DFT results

Hg3Se2Br2 (C2/m, monoclinic), on the r2SCAN+rVV10 structure by DD-RSH-CAM with spin-orbit coupling → calculated band gap Eg 2.90 eV [observed: band gap 2.22 eV (direct)]
rutile-type CrO2 by HSE06+D3 → V/N 9.2 Å3/atom [observed: volume 9.50 Å³/atom (diffraction)]
skutterudite Ru4LaSb12 by r2SCAN+D3 → E_f -0.43 eV/atom
bismuthinite (Bi2S3) by revPBE+D3 → highest vibrational frequency at Γ including longitudinal-transverse optical splitting 298 cm⁻¹